Simulation summary

At the r2SCAN level, a neutral W monovacancy (site 2 of 3) in ordered W0.75Mo0.25O3 in #75 (32-atom cell) shows a maximum spin magnetic moment on a single atom of 1.373 μ_B. According to PBEsol, EuGaAl2As in #156 has a maximum spin magnetic moment on a single atom of 6.665 μ_B. According to PBE+D3(BJ), a sheet of CdCl2-type NiI2 in R-3m (3 layers) (remark: not the ground state) has a maximum spin magnetic moment on a single atom of 1.229 μ_B. At the PBEsol level, NiCu (1 1 0) in #221 (11.8 Å film) shows a maximum spin magnetic moment on a single atom of 0.365 μ_B. According to r2SCAN, CrF2 in P21/c has a maximum spin magnetic moment on a single atom of 3.763 μ_B. In experiments on it, the ordered moment is 3.96 μB (distorted rutile, for Cr). At the PBE level, MgNiO2 (11-20) in #166 (4.5 Å film) shows a maximum spin magnetic moment on a single atom of 1.177 μ_B. According to HSE06, TiVO4 in Pc has a maximum spin magnetic moment on a single atom of 0.786 μ_B. According to PBEsol, CrB (0 0 1) in #63 (4.3 Å film) (remark: doubtful: differences from other cells or methods may come from unequal k-meshes, smearings or other settings) has a maximum spin magnetic moment on a single atom of 0.885 μ_B. According to PBEsol, a neutral Ga monovacancy in In5GaAs5Sb in #156 (48-atom cell) has a maximum spin magnetic moment on a single atom of 0.069 μ_B. At the LDA level, a two-dimensional structure of VBr3 in #148 (2 layers) shows a maximum spin magnetic moment on a single atom of 1.802 μ_B. According to r²SCAN+rVV10, MnMoO4 in P2/c (remark: not the ground state; doubtful: the moment doesn't fit the electron count, so bands are partly filled on this k-mesh) has a maximum spin magnetic moment on a single atom of 2.508 μ_B. According to r2SCAN, α-Cr2O3 has a maximum spin magnetic moment on a single atom of 2.291 μ_B. Experiment gives it an ordered moment of 2.48 μB (for Cr, spherical neutron polarimetry). According to LDA, HfTiNbVO8 in #6 has a maximum spin magnetic moment on a single atom of 1.520 μ_B. At the rSCAN level, a neutral Zr-on-Co antisite defect in Zr4Co4BiSb3 in #215 (24-atom cell) shows a maximum spin magnetic moment on a single atom of 1.251 μ_B. According to mBJ, MnNiTi2O6 in R3 (remark: not the ground state) has a maximum spin magnetic moment on a single atom of 4.485 μ_B. At the r2SCAN level, Cl substituting for O in tetragonal scheelite BiVO4 in I41/a (6.25% Cl) (remark: doubtful: differences from other cells or methods may come from unequal k-meshes, smearings or other settings) shows a maximum spin magnetic moment on a single atom of 0.687 μ_B. At the HSE06 level, Cr2SbTe (11-20) in #187 (8.0 Å film) shows a maximum spin magnetic moment on a single atom of 3.869 μ_B. At the HSE06 level, MnSe in #225 shows a maximum spin magnetic moment on a single atom of 4.460 μ_B. At the PW91+U level, calcite-type FeBO3 shows a maximum spin magnetic moment on a single atom of 4.247 μ_B. Experimentally, it has an ordered moment of 4.7 μB (for Fe, 77 K). According to PBEsol, a two-dimensional structure of W2MoReSe8 has a maximum spin magnetic moment on a single atom of 0.403 μ_B. At the mBJ level, a neutral H interstitial in Mg3ZnO4 in Pm-3m (32-atom cell) shows a maximum spin magnetic moment on a single atom of 0.264 μ_B. According to r2SCAN, CuCrS2 in #160 has a maximum spin magnetic moment on a single atom of 2.829 μ_B. Measurements on it find an ordered moment of 2.37 μB (for Cr, by neutron diffraction). According to r²SCAN+rVV10, H2MnO2 in #12 has a maximum spin magnetic moment on a single atom of 4.554 μ_B. Experiment gives H2MnO2 (trigonal, P-3m1) an ordered moment of 4.9 μB (for Mn, 4.2 K). According to PBE, Pb replacing Sc in AuScO2 in #166 (1 in 7) has a maximum spin magnetic moment on a single atom of 0.070 μ_B.